Calculated properties

When magnesium metasilicate ilmenite is calculated with DFT (PBE) (remark: doubtful: it includes the strain energy of another functional's geometry), the relative total energy (C2/m phase taken as zero) is -131.4 meV/atom.

When Cs2NaAlF6 (Fm-3m) is calculated with DFT (PBE), the cell volume per atom is 16.7 Å³/atom. When Cs2NaAlF6 (R-3m) is measured, the volume is 16.42 Å³/atom (diffraction).